First-principles data

At the PBEsol level, In₃AlGaP₂As₃ (Pm, #6) (uniaxially strained by -2.4% along [001]) shows an average electron effective mass of 0.05 m₀.
At the PBEsol level, BaSrRhH₅ (Imm2, #44) (remark: doubtful) shows an orientationally averaged effective hole mass (harmonic average) of 1.160 m₀.
According to PBEsol, Cd₃BaO₄ (Cmmm, #65) has an electronic density of states near the Fermi level (within about 0.2 eV) of 0.147 states/eV per atom.
At the TASK level, Li4Bi2Al2Se3S5 (P1) shows a computed direct band gap of 2.705 eV.
At the PET-OMAD-S (machine-learned potential) level, MgC₂ (I4/mmm, #139) (remark: without LO-TO splitting) shows a highest Γ-point phonon frequency of 1880 cm^-1.
At the r²SCAN level, LiSc₂BiO₆ (R3, #146) (R3 ordering, 75% unlike pairs) shows an energy relative to the R3 ordering with 100% unlike pairs of -18.25 meV/atom.
According to optB88-vdW, Ga2STe2 (Imm2) (+0.75% biaxial strain in the (100) plane) has an orientationally averaged effective hole mass (harmonic average) of 0.435 m₀.
According to SevenNet-0 (machine-learned potential), Ag₂GeTe₃ (Cmc2₁, #36) has an average volume per atom of 32.3 Å³/atom.
According to PBEsol, Ag₂LiSbS₄ (I4̄2m, #121) has an orientationally averaged effective hole mass (harmonic average) of 0.295 m₀, an isotropic shear modulus μ (Hill approximation) of 12.28 GPa, a Hill Young's modulus EH of 33.76 GPa, a stiffness matrix element C11 of 51.33 GPa and a stiffness matrix element C12 of 37.76 GPa.
According to r²SCAN, Lu₃PdNi₂ (P4/mmm, #123) has a density ρ of 11.30 g cm⁻³, an average nearest-neighbour interatomic distance of 2.857 Å, a unit-cell parameter a of 3.313 Å, a unit cell dimension c of 10.03 Å and a mean first-shell distance ⟨R⟩ for the Lu site of 3.032 Å.
According to rev-vdW-DF2, In₃Al₃Se₂Te₄ (Cm, #8) (+0.5% (001) biaxial strain) has an E_strain of 0.245 meV/atom and a half-trace of the in-plane stress tensor (compression negative) of 0.254 GPa.
According to r²SCAN+rVV10, NbSnPtTe₆ (R3, #146) (+1% (0001) biaxial strain) has an E_strain of 1.368 meV/atom and a half-trace of the in-plane stress tensor (compression negative) of 0.803 GPa.
According to r²SCAN+rVV10, SnTe2 (P63mc) has an electronic density of states near the Fermi level (within about 0.2 eV) of 0.350 states/eV per atom.
When unstrained UIrGa5 (P4/mmm) is measured, the volume is 17.96 Å³/atom (diffraction). According to SevenNet-0 (machine-learned potential), UIrGa₅ (P4/mmm, #123) (uniaxially strained by +1% along [100]) has an average volume per atom of 18.3 Å³/atom.
At the r²SCAN+rVV10 level, PtW₂Te₃Se₃ (R3, #146) shows an electronic density of states near the Fermi level (within about 0.2 eV) of 0.678 states/eV per atom.
According to PBEsol, NbHf₂O₆ (P4₂/mnm, #136) has an average volume per atom of 12.1 Å³/atom.
At the r²SCAN level, AuAgNi₆In₄ (P3m1, #156) shows a density ρ of 10.30 g cm⁻³, an average nearest-neighbour interatomic distance of 2.559 Å, a unit-cell parameter a of 4.320 Å, a unit cell dimension c of 11.13 Å and a mean first-shell distance ⟨R⟩ for the Ni site of 2.807 Å.
According to r²SCAN+rVV10, Ta₄VFe₅ (P4/mmm, #123) (remark: doubtful) has an enthalpy of formation of -0.04 eV/atom.
At the rVV10 level, C6H7NSe3 (P21/m) shows an average electron effective mass of 1.70 m₀.
According to MACE-MPA-0 (machine-learned potential), Mg₃Ga₂O₆ (R3m, #160) has a stiffness matrix element C44 of 49.87 GPa, a Poisson's ratio (Voigt–Reuss–Hill average) of 0.356, a polycrystalline longitudinal elastic wave velocity vl of 7.104 km/s, a vt (polycrystal) of 3.358 km/s and a θD from elastic constants of 498.2 K.
According to PBEsol, ZnCoO₂ (Pmmm, #47) has an isotropic shear modulus μ (Hill approximation) of 62.41 GPa, a Hill Young's modulus EH of 169.4 GPa, a highest phonon frequency at q = 0 for the cell used in the calculation of 510.6 cm^-1, a highest spin magnetic moment among all atomic sites of 2.365 μ_B, a Poisson's ratio (Voigt–Reuss–Hill average) of 0.357 and a polycrystalline longitudinal elastic wave velocity vl of 6.364 km/s.
According to SevenNet-l3i5 (machine-learned potential), WNbPt₂ (Cmmm, #65) (using the WMoPt₂ cell parameters) has a bulk elastic modulus of 310 GPa.
At the r²SCAN level, RbLaS₂ (R3̄m, #166) shows an orientationally averaged effective hole mass (harmonic average) of 0.832 m₀, an isotropic shear modulus μ (Hill approximation) of 23.46 GPa, a Hill Young's modulus EH of 58.93 GPa, a stiffness matrix element C11 of 80.61 GPa and a stiffness matrix element C12 of 24.98 GPa.
At the SCAN level, PbHgZnTe₃ (I4mm, #107) (remark: doubtful: it includes the strain energy of another functional's geometry) shows an enthalpy of formation of -0.12 eV/atom.